Q: What does PBEsol give for hafnium nickel tin half-Heusler?
A: The density is 10.76 g/cm³, the mean distance to the nearest neighbour is 2.613 Å, the lattice constant a is 6.034 Å and the mean distance from the Hf site to its 4 nearest neighbours is 2.613 Å.
Experiment gives HfNiSn (F-43m) a density of 10.5 g/cm³ (AgAsMg type, powder, X-ray density) and a = 6.084 Å (diffraction).

Q: What does r2SCAN give for orthorhombic calcium titanate?
A: The density is 4.026 g/cm³, the mean distance to the nearest neighbour is 2.036 Å, the lattice constant a is 5.461 Å, the lattice constant b is 7.640 Å, the lattice constant c is 5.376 Å and the mean distance from the Ca site to its 8 nearest neighbours is 2.509 Å.
In the lab, it shows a density of 4.01 g/cm³ (perovskite, orthorhombic) and a = 3.84 Å (perovskite, pseudocubic cell, true structure orthorhombic, on the paper's own axes).

Q: What does r2SCAN give for MoW2C in Cmcm?
A: The density is 15.20 g/cm³, the mean distance to the nearest neighbour is 2.219 Å, the lattice constant a is 2.955 Å, the lattice constant b is 9.319 Å, the lattice constant c is 7.547 Å and the mean distance from the W site to its 2 nearest neighbours is 2.235 Å.

Q: What does r2SCAN give for Lu₂SnTe in I-42d?
A: The density is 6.270 g/cm³, the mean distance to the nearest neighbour is 2.922 Å, the lattice constant a is 6.689 Å, the lattice constant c is 14.12 Å and the mean distance from the Lu site to its 4 nearest neighbours is 2.952 Å.

Q: What does HSE06+D3 give for C₄Cl₃CoO₄Si in R3?
A: The density is 1.956 g/cm³, the mean distance to the nearest neighbour is 1.469 Å, the lattice constant a is 10.01 Å, the lattice constant c is 8.969 Å and the mean distance from the Si site to its 4 nearest neighbours is 2.105 Å.

Q: What does r2SCAN give for InB7P6As2 in P3m1?
A: The density is 3.959 g/cm³, the mean distance to the nearest neighbour is 2.020 Å, the lattice constant a is 3.190 Å, the lattice constant c is 25.04 Å and the mean distance from the In site to its 4 nearest neighbours is 3.088 Å.

Task: estimate the r2SCAN result for SnC in Fm-3m.
Answer: density 8.090 g/cm³, mean distance to the nearest neighbour 2.376 Å, lattice constant a 4.752 Å and shortest distance from Sn to another atom 2.376 Å

Task: estimate the HSE06+D3 result for C₅H₇I₂N₅ in Pnma.
Answer: density 2.504 g/cm³, mean distance to the nearest neighbour 1.248 Å, lattice constant a 13.83 Å, lattice constant b 7.136 Å, lattice constant c 10.51 Å and mean distance from the I site to its first shell of neighbours 2.431 Å

Q: What does r2SCAN give for Ta₂Mo₅ in C2/m?
A: The density is 12.31 g/cm³, the mean distance to the nearest neighbour is 2.736 Å, the lattice constant a is 10.11 Å, the lattice constant b is 3.188 Å, the lattice constant c is 7.121 Å and the β of the conventional cell is 98.05 °.

Task: estimate the r2SCAN result for AgInSn in F-43m.
Answer: density 7.668 g/cm³, mean distance to the nearest neighbour 2.885 Å, lattice constant a 6.662 Å and mean distance from the Ag site to its 8 nearest neighbours 2.885 Å

Task: estimate the r2SCAN result for W4Nb3ReSn4 in Amm2.
Answer: density 11.95 g/cm³, mean distance to the nearest neighbour 2.772 Å, lattice constant a 4.584 Å, lattice constant b 4.587 Å, lattice constant c 22.15 Å and mean distance from the Nb site to its 13 nearest neighbours 2.981 Å

Q: What does r2SCAN give for Mn5Ni in Pmmm?
A: The density is 8.789 g/cm³, the mean distance to the nearest neighbour is 2.290 Å, the lattice constant a is 2.418 Å, the lattice constant b is 3.872 Å, the lattice constant c is 6.727 Å and the mean distance from the Ni site to its 14 nearest neighbours is 2.535 Å.

Task: estimate the PBEsol result for CsGeBiI₆ in P312.
Answer: density 4.418 g/cm³, mean distance to the nearest neighbour 3.077 Å, lattice constant a 7.699 Å, lattice constant c 8.610 Å and mean distance from the I site to its 2 nearest neighbours 3.022 Å

Q: What does PBEsol give for RbVS₂ in R-3m?
A: The density is 3.982 g/cm³, the mean distance to the nearest neighbour is 2.631 Å, the lattice constant a is 3.638 Å, the lattice constant c is 21.88 Å and the mean distance from the V site to its 6 nearest neighbours is 2.448 Å.

Q: What does PBEsol give for TiPdSi₂ in Pmmm?
A: The density is 6.319 g/cm³, the mean distance to the nearest neighbour is 2.645 Å, the lattice constant a is 3.503 Å, the lattice constant b is 3.963 Å, the lattice constant c is 3.984 Å and the mean distance from the Pd site to its 12 nearest neighbours is 2.702 Å.

Task: estimate the r2SCAN+D3(BJ) result for Si2H2Cl4 in P21/c.
Answer: density 1.805 g/cm³, mean distance to the nearest neighbour 1.761 Å, lattice constant a 7.031 Å, lattice constant b 6.516 Å, lattice constant c 8.339 Å and β of the conventional cell 105.6 °

Q: What does PBEsol give for Fe₅Ga₄Si in P4/mmm?
A: The density is 8.607 g/cm³, the mean distance to the nearest neighbour is 2.436 Å, the lattice constant a is 2.810 Å, the lattice constant c is 14.32 Å and the mean distance from the Ga site to its first shell of neighbours is 2.565 Å.

Q: What does r2SCAN give for Mn₃Co in Immm?
A: The density is 6.753 g/cm³, the mean distance to the nearest neighbour is 2.480 Å, the lattice constant a is 2.989 Å, the lattice constant b is 4.266 Å, the lattice constant c is 8.628 Å and the mean distance from the Mn site to its 8 nearest neighbours is 2.661 Å.

Task: estimate the r2SCAN result for Mo₄TaN₄ in I4/m.
Answer: density 10.57 g/cm³, mean distance to the nearest neighbour 2.155 Å, lattice constant a 6.759 Å, lattice constant c 4.271 Å and mean distance from the Ta site to its 4 nearest neighbours 2.165 Å

Q: What does r2SCAN give for SrScS₂ in R-3m?
A: The density is 3.749 g/cm³, the mean distance to the nearest neighbour is 2.733 Å, the lattice constant a is 3.901 Å, the lattice constant c is 19.83 Å and the mean distance from the Sr site to its 6 nearest neighbours is 2.931 Å.

Task: estimate the r2SCAN result for Hf₂SnO in Cc.
Answer: density 11.22 g/cm³, mean distance to the nearest neighbour 2.337 Å, lattice constant a 9.626 Å, lattice constant b 5.722 Å, lattice constant c 7.148 Å and β of the conventional cell 132.3 °

Q: What does r2SCAN give for MgZrPt₄Ga₂ in Amm2?
A: The density is 13.04 g/cm³, the mean distance to the nearest neighbour is 2.612 Å, the lattice constant a is 7.187 Å, the lattice constant b is 3.412 Å, the lattice constant c is 10.75 Å and the mean distance from the Zr site to its 13 nearest neighbours is 2.971 Å.

Q: What does r2SCAN give for NiPd7Al8 in Cm?
A: The density is 7.068 g/cm³, the mean distance to the nearest neighbour is 2.500 Å, the lattice constant a is 12.05 Å, the lattice constant b is 6.048 Å, the lattice constant c is 8.902 Å and the β of the conventional cell is 132.4 °.

Q: What does PBEsol give for H₄NiO₂Br₂ in C2/m?
A: The density is 3.608 g/cm³, the mean distance to the nearest neighbour is 1.397 Å, the lattice constant a is 7.463 Å, the lattice constant b is 8.740 Å, the lattice constant c is 3.658 Å and the β of the conventional cell is 100.9 °.

Q: What does r2SCAN give for NiAl₂B₂ in P4/mbm?
A: The density is 4.627 g/cm³, the mean distance to the nearest neighbour is 2.041 Å, the lattice constant a is 5.412 Å, the lattice constant c is 3.290 Å and the mean distance from the Ni site to its 4 nearest neighbours is 2.178 Å.

Task: estimate the HSE06 result for Sn₂ZrO₄ in P4₂/mbc.
Answer: density 5.332 g/cm³, mean distance to the nearest neighbour 2.109 Å, lattice constant a 8.794 Å, lattice constant c 6.325 Å and mean distance from the Zr site to its 6 nearest neighbours 2.101 Å

Q: What does r2SCAN give for ordered ScVSi₀.₅Ge₀.₅ in I4mm?
A: The density is 4.809 g/cm³, the mean distance to the nearest neighbour is 2.635 Å, the lattice constant a is 3.740 Å, the lattice constant c is 14.45 Å and the mean distance from the Sc site to its first shell of neighbours is 2.991 Å.

Q: What does r2SCAN give for Co₃AlS₄ in I-42m?
A: The density is 3.766 g/cm³, the mean distance to the nearest neighbour is 2.271 Å, the lattice constant a is 5.270 Å, the lattice constant c is 10.54 Å and the mean distance from the Co site to its 4 nearest neighbours is 2.289 Å.

Task: estimate the rev-vdW-DF2 result for 1T-tantalum disulfide.
Answer: density 7.106 g/cm³, mean distance to the nearest neighbour 2.475 Å, lattice constant a 3.350 Å, lattice constant c 5.894 Å and mean distance from the Ta site to its 6 nearest neighbours 2.475 Å
As measured, TaS2 (P-3m1) has a density of 7.1 g/cm³ (1s, pycnometry) and a = 3.346, c = 5.859 Å (1T).

Q: What does r2SCAN give for Ag3CuSe2 in Ibam?
A: The density is 7.411 g/cm³, the mean distance to the nearest neighbour is 2.488 Å, the lattice constant a is 4.735 Å, the lattice constant b is 12.92 Å, the lattice constant c is 7.988 Å and the shortest distance from Ag to another atom is 2.551 Å.
Experiment gives Ag1.5Cu0.5Se (alloy, fcc, Fm-3m) a density of 7.9 g/cm³ (573 K, X-ray diffraction).

Q: What does r2SCAN give for ZrScGa₄ in P6/mmm?
A: The density is 6.612 g/cm³, the mean distance to the nearest neighbour is 2.639 Å, the lattice constant a is 4.287 Å, the lattice constant c is 6.550 Å and the mean distance from the Ga site to its 3 nearest neighbours is 2.475 Å.

Task: estimate the PBEsol result for CaN₆ in P2₁/m.
Answer: density 2.296 g/cm³, mean distance to the nearest neighbour 1.363 Å, lattice constant a 5.196 Å, lattice constant b 3.615 Å, lattice constant c 9.652 Å and β of the conventional cell 97.96 °
In experiments on CaN6 (Fddd), the density is 2.2 g/cm³.